Calculated properties

* Ir4Co4Si3Ge in Pm: PET-OMat-S (machine-learned potential) E_f -0.4 eV atom⁻¹
* Sc4Mn2Fe2Si3Ge in Pm, (010)-plane biaxial strain: +1.5%: DFT-PBEsol magnetization M 0.4 μB per atom
* CoPtAl6 in R3m: SevenNet-0 (machine-learned potential) average volume per atom 15 Å³/atom
* MnPt7 in Cmmm, (001)-plane biaxial strain: -0.75%: PBEsol+DMFT calculated band gap Eg 0.0 eV
* layered perovskite Sr2RuO4: OFR2 average volume per atom 13 Å³/atom [lab value: volume 13.60 Å³/atom (diffraction)]
* LiNbCoAl in F-43m: DFT (LDA) E_f -0.4 eV atom⁻¹
* PtCd15 in P-6m2: DFT-r2SCAN average volume per atom 20 Å³/atom
* Al2STe2 in Imm2: rMGGAC calculated band gap Eg 3.3 eV
* InGaN2 in R3m, +3.6% shear, axes [11-20] and [1-100]: HSE06@PBE calculated band gap Eg 1.1 eV [lab value: In0.5Ga0.5N (alloy, wurtzite, P63mc): band gap 1.75 eV (film, 295 K, optical absorption)]
* La2Y2PtCu3 in Pmm2, Pmm2 ordering, 25% unlike pairs: DFT-HSE06 calculated band gap Eg 0.0 eV
* Li2TeF6 in P312: DFT-PBEsol energy per atom referenced to the P-31m-ordered phase with 67% unlike pairs 54.31 meV/atom
* Sr3Fe2SnO9 in P-3m1: DFT-HSE06 N(E) within ~0.4 eV of EF 0.051 states/eV per atom, spin polarization around the Fermi energy 97.13 %, max. atomic spin moment ms 3.607 μ_B
* CaHgPH in P6_3mc: DFT (LDA) calculated direct band gap 0.753 eV
* AuPb4P2 in C2/m: rev-vdW-DF2 N(E) within ~0.2 eV of EF 0.362 states/eV per atom
* In2Ga3Al3As8 in P3m1, P3m1 ordering, 0% unlike pairs: DFT-PBEsol E_f -0.3 eV atom⁻¹
* Ti5Zn2Al in I4/mmm: r2SCAN+SOC N(E) within ~0.2 eV of EF 0.985 states/eV per atom
* TaRhCu4 in F-43m: rSCAN calculated band gap Eg 0.0 eV
* CuPS3 in C2/m, C2/m order with 57% unlike pairs: WC calculated band gap Eg 0.6 eV [lab value: CuPS3 (P42/mnm): band gap 2.2 eV (298 K, UV-vis diffuse reflectance)]
* ScRhGe in P-62m, -0.8% uniaxial strain parallel to [11-20]: DFT-PBEsol average volume per atom 16 Å³/atom
* Nb2MoReTe8 in P3m1: rVV10 average volume per atom 27 Å³/atom
* CBr4 in C2/c, at 8 GPa: RS-DDH calculated band gap Eg 4.0 eV
* DyAgCu4 in F-43m, ε_biax = +2% in the (111) plane, all other strains zero: DFT-PBEsol magnetization M 0.8 μB per atom [lab value: unstrained DyAgCu4 (AuBe5 type, F-43m): saturation moment per atom 1.47 μB (polycrystal, 4.2 K, extrapolated to infinite field, Faraday magnetization)]
* Fe3Rh2 in P4/mmm: DFT-r2SCAN magnetization M 2.3 μB per atom [lab value: Fe0.6Rh0.4 (alloy): saturation moment per atom 2.26 μB (0 K)]
* Ti10TaNb in C2/m, ε_biax = +3.6% in the (001) plane, all other strains zero: HSE12s calculated band gap Eg 0.0 eV